r2SCAN gives Sn<sub>2</sub>In<sub>6</sub>Zn (C2/m, monoclinic) a cell volume per atom of 25.5 A^3/atom. r2SCAN gives Cr<sub>3</sub>FrSe<sub>3</sub> (P6<sub>3</sub>/m, hexagonal) a cell volume per atom of 26.9 A^3/atom. r2SCAN+rVV10 predicts that AcCsS<sub>2</sub> (R-3m, rhombohedral) has a cell volume per atom of 34.6 A^3/atom. r2SCAN predicts that InAgK<sub>2</sub>F<sub>6</sub> (R-3, rhombohedral) has a cell volume per atom of 16.7 A^3/atom. r2SCAN predicts that CoSmGe<sub>2</sub> (Cmcm, orthorhombic) has a cell volume per atom of 18.0 A^3/atom. r2SCAN gives AlNi<sub>9</sub>As<sub>2</sub> (P4/mmm, tetragonal) a cell volume per atom of 11.1 A^3/atom. r2SCAN+U gives Mn<sub>2</sub>Ni<sub>6</sub>PbTe<sub>3</sub>O<sub>18</sub> (P6<sub>3</sub>/m, hexagonal) a cell volume per atom of 11.0 A^3/atom. r2SCAN gives CuKP<sub>3</sub>O<sub>9</sub> (P1, triclinic) a cell volume per atom of 14.8 A^3/atom. r2SCAN+rVV10 predicts that C<sub>20</sub>H<sub>22</sub>MnN<sub>12</sub>O<sub>4</sub> (P-1, triclinic) has a cell volume per atom of 9.3 A^3/atom. r2SCAN+rVV10 predicts that Mg<sub>2</sub>LaSb<sub>2</sub> (P-3m1, trigonal) has a cell volume per atom of 28.8 A^3/atom. Measurements on SnCu2BaSe4 (Ama2) find a volume of 26.37 Å³/atom (298 K, diffraction). r2SCAN+rVV10 predicts that SnCu<sub>2</sub>BaSe<sub>4</sub> (I222, orthorhombic) has a cell volume per atom of 26.7 A^3/atom. r2SCAN predicts that Au<sub>2</sub>PtSc (I-4m2, tetragonal) has a cell volume per atom of 17.0 A^3/atom. r2SCAN predicts that AgPd<sub>2</sub>Cr (P4/mmm, tetragonal) has a cell volume per atom of 15.4 A^3/atom. r2SCAN gives Ni<sub>4</sub>MgNdH<sub>7</sub> (F-43m, cubic) a cell volume per atom of 8.6 A^3/atom. r2SCAN predicts that Sn<sub>2</sub>Ni<sub>9</sub>Ca (P4/mbm, tetragonal) has a cell volume per atom of 13.5 A^3/atom. r2SCAN+rVV10 predicts that PbSrO<sub>2</sub> (P2<sub>1</sub>/m, monoclinic) has a cell volume per atom of 19.2 A^3/atom.